Computed values

Task: estimate the DFT-HSE06 result for a (101)-oriented surface of anatase (TiO<sub>2</sub>) (d<sub>slab</sub> = 3.5 Å).
Answer: computed min. direct gap 5.127 eV
Measurements on bulk TiO2 (anatase, I41/amd) find a smallest direct gap of 3.98 eV (experiment quoted from earlier work).

Task: estimate the DFT (LDA) result for a (10-10)-oriented surface of InTi<sub>2</sub>N MAX phase (d<sub>slab</sub> = 7.9 Å).
Answer: computed E<sub>gap</sub> 0.0 eV
Measurements on bulk InTi2N (Cr2AlC type, P63/mmc) find a band gap of 0 eV (a metal, no gap).

Q: What does optB86b-vdW give for VCo<sub>2</sub>SiGe [Cmcm]?
A: The electronic DOS in a window of about ±0.4 eV centered on the Fermi energy is 1.019 states/eV per atom, the spin polarization P close to the Fermi level is 17.91 % and the maximum local spin moment is 0.790 Bohr magnetons.

Q: What does PET-OMat-S (machine-learned potential) give for SnRuMn<sub>2</sub> [F-43m]?
A: The V/N is 15 A^3/atom.

Task: estimate the DFT-HSE06 result for the (110) surface of CuBi3O6 [P2/m] (6.3 Å film).
Answer: surface energy 0.2 J/m^2

Task: estimate the PET-OMAD-S (machine-learned potential) result for W<sub>5</sub>TaAs<sub>6</sub> [Amm2].
Answer: formation enthalpy 0.0 eV per atom

Q: What does SevenNet-0 (machine-learned potential) give for the neutral point defect Li<sub>i</sub> in CuSrTeO<sub>6</sub> [P312] (27-atom simulation cell, with respect to the elemental phases)?
A: The defect formation enthalpy ΔH<sub>f</sub> is -3.6 eV.

Q: What does DFT-r2SCAN give for a (110)-oriented surface of MnV<sub>3</sub> [Fm-3m] (d<sub>slab</sub> = 8.2 Å)?
A: The surface energy is 2.9 J/m^2.

Task: estimate the DFT-HSE06 result for the neutral point defect Ga<sub>Al</sub> in AlGa<sub>2</sub>Ca [Pnma] (32-atom supercell).
Answer: electronic DOS in a window of about ±0.4 eV centered on the Fermi energy 0.254 states/eV per atom

Q: What does DFT-PBEsol give for the neutral point defect Te<sub>Mo</sub> (site 3 of 3) in Mo<sub>3</sub>TaSe<sub>4</sub>Te<sub>4</sub> [Cm] (24-atom simulation cell, with respect to the elemental phases) (remark: doubtful: it includes the strain energy of another functional's geometry)?
A: The defect formation enthalpy ΔH<sub>f</sub> is 3.1 eV.

Task: estimate the r²SCAN+D4 result for C substituting for N (site 3 of 3) in B3N2P [C222] (1 in 8).
Answer: ΔE<sub>sub</sub> 2.3 eV

Q: What does BEEF-vdW give for SnAu<sub>2</sub>SrS<sub>4</sub> [I222]?
A: The average electron effective mass is 0.52 m0.

Task: estimate the DD-RSH-CAM result for the neutral point defect S<sub>Cl</sub> in Mn<sub>2</sub>SCl<sub>2</sub> [C2/m] (30-atom supercell).
Answer: computed largest energy gap near the Fermi level 3.198 eV, computed gap between the highest occupied and lowest unoccupied levels 1.415 eV, total spin moment per cell 1 Bohr magnetons and maximum local spin moment 4.653 Bohr magnetons

Q: What does PET-OMat-S (machine-learned potential) give for Rb<sub>4</sub>CsI<sub>5</sub> [Immm] (remark: without LO-TO splitting)?
A: The highest phonon wavenumber at q = 0 (without LO–TO splitting) is 79 cm^-1.

Q: What does r²SCAN+rVV10 give for the point defect Bi<sub>Mo</sub> (site 1 of 3) in VMo<sub>3</sub>S<sub>3</sub>Te<sub>5</sub> [P1] (on 1 of 6 sublattice sites)?
A: The electronic DOS in a window of about ±0.4 eV centered on the Fermi energy is 0.469 states/eV per atom.

Task: estimate the BEEF-vdW result for a neutral Be-on-Ta antisite in Be17Ta2 [R-3m] (38-atom cell, Ta-rich) (remark: doubtful: it includes the strain energy of another functional's geometry).
Answer: defect formation enthalpy ΔH<sub>f</sub> 2.7 eV

Task: estimate the WC result for a neutral Na interstitial in K2NaLiTe2 [P-4m2] (24-atom cell).
Answer: computed largest energy gap near the Fermi level 1.987 eV and computed gap between the highest occupied and lowest unoccupied levels 0.000 eV

Task: estimate the DFT-PBEsol result for the point defect Zn<sub>Cu</sub> (site 2 of 4) in Cu<sub>3</sub>Pt [R-3m] (16.7% Zn doping).
Answer: electronic DOS in a window of about ±0.4 eV centered on the Fermi energy 0.361 states/eV per atom

Q: What does DFT-PBEsol give for the point defect Pb<sub>Cu</sub> in Cu<sub>2</sub>BaO<sub>2</sub> [I4<sub>1</sub>/amd] (on 1 of 12 sublattice sites)?
A: The ΔE<sub>sub</sub> is 1.0 eV.

Q: What does DFT-r2SCAN give for Zr substituting for La (4-fold site) in La3Rh2 [R-3] (1 in 18)?
A: The ΔE<sub>sub</sub> is 0.6 eV.

Task: estimate the rVV10 result for a freestanding sheet of BiZnCu [Cmcm] (1L) (remark: doubtful).
Answer: work function φ 4.1 eV

Task: estimate the DFT-r2SCAN result for a (001)-oriented surface of Ni<sub>3</sub>Pt<sub>2</sub>Co<sub>2</sub> [I4/mmm] (d<sub>slab</sub> = 12.2 Å).
Answer: electronic DOS in a window of about ±0.2 eV centered on the Fermi energy 0.968 states/eV per atom, spin polarization P close to the Fermi level -56.51 % and maximum local spin moment 2.028 Bohr magnetons

Task: estimate the r²SCAN+SOC result for the point defect W<sub>Hf</sub> in VHf<sub>3</sub>C<sub>4</sub> [Pm-3m] (on 1 of 12 sublattice sites).
Answer: electronic DOS in a window of about ±0.4 eV centered on the Fermi energy 0.330 states/eV per atom

Q: What does DFT-PBEsol give for the point defect B<sub>C</sub> (site 6 of 6) in Sn<sub>2</sub>Si<sub>5</sub>C<sub>6</sub>Ge [R3m] (5.56% B doping)?
A: The electronic DOS in a window of about ±0.4 eV centered on the Fermi energy is 0.102 states/eV per atom.

Q: What does DFT-r2SCAN give for the point defect Co<sub>Pt</sub> (site 1 of 3) in AlPt<sub>5</sub> [Cmmm] (on 1 of 30 sublattice sites)?
A: The electronic DOS in a window of about ±0.4 eV centered on the Fermi energy is 0.622 states/eV per atom, the spin polarization P close to the Fermi level is -1.12 %, the total spin moment per cell is 3.319 Bohr magnetons and the maximum local spin moment is 2.186 Bohr magnetons.

Q: What does DFT-HSE06 give for the (110) surface of NbPdSi [Pnma] (8.1 Å film)?
A: The work function φ is 4.1 eV.

Q: What does r²SCAN+SOC give for a (11-20)-oriented surface of NdCsS<sub>2</sub> [R-3m] (d<sub>slab</sub> = 4.2 Å)?
A: The maximum local spin moment is 2.678 Bohr magnetons and the maximum absolute site-resolved orbital moment m<sub>orb</sub> is 0.515 Bohr magnetons.

Task: estimate the DFT-PBEsol result for a (001)-oriented surface of VTiGe [P4/nmm] (d<sub>slab</sub> = 14.0 Å).
Answer: work function φ 3.4 eV

Task: estimate the DFT-PBEsol result for Tl8Al [C2/m].
Answer: electronic DOS in a window of about ±0.4 eV centered on the Fermi energy 0.444 states/eV per atom

Q: What does DFT-HSE06 give for a (100)-oriented surface of CoSc<sub>5</sub> [C2/m] (d<sub>slab</sub> = 5.1 Å)?
A: The work function φ is 3.5 eV.

Q: What does DFT-PBEsol give for the neutral point defect La<sub>Zn</sub> in GaZn<sub>2</sub>La<sub>3</sub> [Cmmm] (24-atom supercell)?
A: The electronic DOS in a window of about ±0.4 eV centered on the Fermi energy is 0.934 states/eV per atom.

Task: estimate the DFT-r2SCAN result for Ni<sub>7</sub>IrGeSi<sub>7</sub> [Pm].
Answer: electronic DOS in a window of about ±0.4 eV centered on the Fermi energy 0.266 states/eV per atom